Simulation summary

When GaAl2N3 (alloy, P63mc) is measured, the band gap is 4.87 eV (film, optical transmittance and reflectance).
Task: estimate the DD-r2SCANH with spin-orbit coupling result for GaAl2N3 in Cm.
Answer: calculated bandgap 5.57 eV